Simulation summary

| compound | symmetry | system | method | plasma energy of the free electrons [eV] | measured |
|---|---|---|---|---|---|
| SrNi2Ir3 | #191 | - | r2SCAN, from the optical spectrum | 4.83 | - |
| SrMn3Al9 | #12 | - | r2SCAN, from the optical spectrum | 2.54 | - |
| Ho3Pt4Al7 | #12 | - | r2SCAN, from the optical spectrum | 3.71 | - |
| MgPd2 | #62 | - | r2SCAN, from the optical spectrum | 4.68 | - |
| ZrSiS | #129 | - | r2SCAN, from the optical spectrum | 2.58 | plasma energy 1.08 eV (along c, 295 K, polarised reflectivity) |
| half-Heusler MgPtSb | F-43m | - | r2SCAN, from the optical spectrum | 6.27 | - |
| ordered W0.875Mo0.125 | #229 | - | r2SCAN, from the optical spectrum | 7.44 | - |
| Ca2Al3Sn | #166 | - | r2SCAN, from the optical spectrum | 5.07 | - |
| Mn4FeGe | #65 | - | r2SCAN, from the optical spectrum | 2.82 | - |
| PuVSi3 | #194 | - | r2SCAN, from the optical spectrum | 1.18 | - |
| Ho4GaSe3 | #221 | - | r2SCAN+rVV10, from the optical spectrum | 3.51 | - |
| ScAl2B6 | #191 | - | r2SCAN, from the optical spectrum | 5.92 | - |
| Pd13Zn3 | Amm2 | - | r2SCAN, from the optical spectrum | 4.35 | - |
| V6FeGe | #200 | - | r2SCAN, from the optical spectrum | 2.61 | - |
| NaZn2Al4 | #65 | - | r2SCAN, from the optical spectrum | 7.00 | - |
| MgPd2In2 | P-3m1 | - | r2SCAN, from the optical spectrum | 6.54 | - |
| Ho4Ir7Ge6 | Im-3m | - | r2SCAN, from the optical spectrum | 2.54 | - |
| Li2Ti3O6 | #70 | wavelength: 633, thickness: 10 | PBEsol, from the optical spectrum | 3.31 | - |
| Nb5Si3B | #193 | - | r2SCAN, from the optical spectrum | 3.52 | - |
| Sr2Rh12Bi7 | #174 | - | r2SCAN, from the optical spectrum | 1.58 | - |
| Sc5SiSe5 | #12 | - | r2SCAN, from the optical spectrum | 2.83 | - |
| Pr5Bi4Te | #87 | - | r2SCAN, from the optical spectrum | 3.05 | - |
| ZrNi4Zn | #216 | - | r2SCAN, from the optical spectrum | 2.99 | - |
| Y5GaTe4 | I4/m | - | r2SCAN+rVV10, from the optical spectrum | 3.52 | - |
| Y3GaO | Pnma | wavelength: 555, thickness: 200 | r2SCAN, from the optical spectrum | 1.35 | - |
| Zr6N5 | #12 | - | r2SCAN, from the optical spectrum | 3.81 | - |
| Zr2GeTe | #194 | - | r2SCAN, from the optical spectrum | 2.69 | - |
| Fe13Ge2 | #12 | wavelength: 633, thickness: 10 | r2SCAN, from the optical spectrum | 4.24 | - |
| ErNi3Al9 | #155 | - | r2SCAN, from the optical spectrum | 3.44 | - |
| TmMgSn | I4/mmm | - | r2SCAN, from the optical spectrum | 3.24 | - |
| Na2PdP | #63 | - | r2SCAN, from the optical spectrum | 2.74 | - |
| MnGa4 | #229 | - | r2SCAN, from the optical spectrum | 4.11 | - |